First-principles data

With PBE+D3(BJ), we obtain for BaNCSCl in #11 (under uniaxial strain of +3% in the [010] direction) a calculated Eg (direct) of 4.285 eV.
With WC, we obtain for Ge3Si5 in #6 a calculated Eg (direct) of 0.193 eV.
Calculations on boron nitride (BN) in #42 ((010) in-plane biaxial strain of +1.5%) with HSE06@PBE yield a calculated Eg (direct) of 5.829 eV. Experiment gives BN (hexagonal (h-BN), P63/mmc) a smallest direct gap of 6.45 eV (film, doped, 300 K, photocurrent excitation spectroscopy).
With PBEsol, we obtain for ScPtSb in #216 (in the unit cell of YPtSb) (remark: doubtful: the gap is so narrow that the bands may be crossed or inverted) a calculated Eg (direct) of 0.111 eV.
With PBE0, we obtain for CdHgSSe in #156 a calculated Eg (direct) of 1.232 eV.
Calculations on Sb4Se3SI4 in #6 with PBE+D3(BJ) yield a calculated Eg (direct) of 1.387 eV.
With r2SCAN, we obtain for PTO (PbTiO3) in #99 ((001) in-plane biaxial strain of +3.6%, no out-of-plane cell relaxation) a calculated Eg (direct) of 2.695 eV.
Calculations on Ba2ZrTiO6 in Pmm2 (at 9 GPa) with r²SCAN+D3(BJ)-ATM yield a calculated Eg (direct) of 3.027 eV.
With HSE06@PBE, we obtain for InAlO3 in #161 (under uniaxial strain of +2% in the [1-100] direction) a calculated Eg (direct) of 3.987 eV.
With HSE06@PBE, we obtain for LaY2LuO6 in #156 a calculated Eg (direct) of 6.079 eV.
With HSE06@PBE, we obtain for AgNO3 in R-3c a calculated Eg (direct) of 3.496 eV.
Calculations on GaAlN2 in R-3m (at 6 GPa) with GW (G0W0@PBE) yield a calculated Eg (direct) of 4.438 eV.
Calculations on WSi3O8 in #5 with r2SCAN yield a calculated Eg (direct) of 2.005 eV.
With r2SCAN, we obtain for In2PI in #187 a calculated Eg (direct) of 0.985 eV.
With GW (G0W0@PBE), we obtain for Al2PAs in #156 a calculated Eg (direct) of 2.777 eV.
Calculations on Pb2HfTiO6 in Pmm2 with revPBE yield a calculated Eg (direct) of 2.452 eV.
With GW (G0W0@PBE), we obtain for MgZnO2 in #156 a calculated Eg (direct) of 3.414 eV. When MgZnO2 (alloy, P63mc) is measured, the band gap is 4.5 eV (film).
With HSE06@PBE, we obtain for HfO2 in P42/nmc (+1.5% biaxial strain in the (001) plane, other dimensions held) a calculated Eg (direct) of 6.446 eV. As measured, unstrained HfO2 (phase not stated) has a smallest direct gap of 5.9 eV.
Calculations on orthorhombic tridymite (silicon dioxide) in #20 with HSE06 yield a calculated Eg (direct) of 7.340 eV. Experimentally, SiO2 (P42/mnm) has an optical gap of 8.75 eV (single crystal, 290 K, optical absorption threshold).
Calculations on NaLiI6O16 in P-4 with r²SCAN+D3(BJ)-ATM yield a calculated Eg (direct) of 3.488 eV.
Calculations on Pb2SnHfS6 in #38 (in the unit cell of Pb2SnTiS6) with PBE yield a calculated Eg (direct) of 1.814 eV.
With HSE06, we obtain for Ba2CaZr3O9 in #65 a calculated Eg (direct) of 5.081 eV.
With SCAN, we obtain for SiSn in #160 ((0001) in-plane biaxial strain of -3%) a calculated Eg (direct) of 0.981 eV.
Calculations on InAl4Sb5 in R3m with r²SCAN+rVV10 yield a calculated Eg (direct) of 1.196 eV.